We ran r2SCAN meta-GGA on NaSr2AcTe4 (P2/m) and found that its r2SCAN band gap without spin-orbit coupling is 1.52 eV.

When orthorhombic rubidium gold sulfide RbAuS (Cmcm) is calculated with r2SCAN meta-GGA, the r2SCAN band gap without spin-orbit coupling is 2.31 eV.

When C5H6N4O3 (P21/c) is calculated with r2SCAN meta-GGA, the r2SCAN band gap without spin-orbit coupling is 1.67 eV.

We ran r2SCAN meta-GGA on monoclinic C3H6ClNO (P2_1/c) and found that its r2SCAN band gap without spin-orbit coupling is 5.26 eV.

We ran r2SCAN meta-GGA on FrInH4 (I41/amd) and found that its r2SCAN band gap without spin-orbit coupling is 4.46 eV.

We ran r2SCAN meta-GGA on orthorhombic cadmium beryllium selenide CdBe2Se3 (Fdd2) and found that its r2SCAN band gap without spin-orbit coupling is 2.91 eV.

We ran r2SCAN meta-GGA on NH4In(C2O4)2·2H2O (P6222) and found that its r2SCAN band gap without spin-orbit coupling is 4.03 eV.

When monoclinic CsPHSe3 (C2/m) is calculated with r2SCAN meta-GGA, the r2SCAN band gap without spin-orbit coupling is 1.54 eV.

When cubic lithium scandium sulfide LiSc5S8 (F-43m) is calculated with r2SCAN meta-GGA, the r2SCAN band gap without spin-orbit coupling is 2.09 eV.

We ran r2SCAN meta-GGA on Na2CoAuH6 (P-3m1) and found that its r2SCAN band gap without spin-orbit coupling is 1.34 eV.

We ran r2SCAN meta-GGA on SrSbO2I (Cmcm) and found that its r2SCAN band gap without spin-orbit coupling is 3.06 eV.

We ran r2SCAN meta-GGA on monoclinic Sr4Sb2O9 (P2_1/c) and found that its r2SCAN band gap without spin-orbit coupling is 2.77 eV.

When Ga2(SeO4)3 (R-3) is calculated with r2SCAN meta-GGA, the r2SCAN band gap without spin-orbit coupling is 3.63 eV.

We ran r2SCAN meta-GGA on orthorhombic ordered Ba0.5Sr1.5Sn (Pmc2_1) and found that its r2SCAN band gap without spin-orbit coupling is 0.45 eV.

We ran r2SCAN meta-GGA on orthorhombic La-Nb-Ni-Sn compound LaNbNi2Sn2 (Pmn2_1) and found that its r2SCAN band gap without spin-orbit coupling is 0.31 eV.

When rhombohedral C12H28Br12Cu6N4Pb (R-3) is calculated with r2SCAN meta-GGA, the r2SCAN band gap without spin-orbit coupling is 2.45 eV.

When Na4Ge2Se5 (P-1) is calculated with r2SCAN meta-GGA, the r2SCAN band gap without spin-orbit coupling is 2.23 eV.

We ran r2SCAN meta-GGA on orthorhombic rubidium vanadium sulfide Rb3VS4 (Pnma) and found that its r2SCAN band gap without spin-orbit coupling is 1.98 eV.

We ran r2SCAN meta-GGA on Li2CeBr6 (P-31m) and found that its r2SCAN band gap without spin-orbit coupling is 1.45 eV.

When CH3ClN4O4 (P21/c) is calculated with r2SCAN meta-GGA, the r2SCAN band gap without spin-orbit coupling is 4.74 eV.

When monoclinic ZnGa2TeO6 (C2/c) is calculated with r2SCAN meta-GGA, the r2SCAN band gap without spin-orbit coupling is 3.32 eV.

We ran r2SCAN meta-GGA on trigonal BaCu2GeS4 (P3_121) and found that its r2SCAN band gap without spin-orbit coupling is 1.46 eV. Experiment gives it a band gap of 2.47 eV (powder).

We ran r2SCAN meta-GGA on rhombohedral Ca(BF4)2 (calcium tetrafluoroborate) (R-3) and found that its r2SCAN band gap without spin-orbit coupling is 9.45 eV.

When triclinic C11H16O5 (P-1) is calculated with r2SCAN meta-GGA, the r2SCAN band gap without spin-orbit coupling is 3.80 eV.

We ran r2SCAN meta-GGA on tetragonal Li2YPO (P4/mmm) and found that its r2SCAN band gap without spin-orbit coupling is 0.29 eV.

We ran r2SCAN meta-GGA on monoclinic cesium thallium tin selenide CsTlSnSe3 (C2/m) and found that its r2SCAN band gap without spin-orbit coupling is 1.80 eV.

We ran r2SCAN meta-GGA on LiTlY2Cl8 (P2/m) and found that its r2SCAN band gap without spin-orbit coupling is 3.33 eV.

We ran r2SCAN meta-GGA on monoclinic C14H10ClN3Pd (C2/c) and found that its r2SCAN band gap without spin-orbit coupling is 2.09 eV.

When monoclinic C9H12N2O5 (P2_1) is calculated with r2SCAN meta-GGA, the r2SCAN band gap without spin-orbit coupling is 3.05 eV.

We ran r2SCAN meta-GGA on Pb3Te2At2 (C2/m) and found that its r2SCAN band gap without spin-orbit coupling is 1.34 eV.

When Sr2BiInSe5 (Cmc21) is calculated with r2SCAN meta-GGA, the r2SCAN band gap without spin-orbit coupling is 1.48 eV.

We ran r2SCAN meta-GGA on cubic Cs2NaLuAt6 (Fm-3m) and found that its r2SCAN band gap without spin-orbit coupling is 3.25 eV.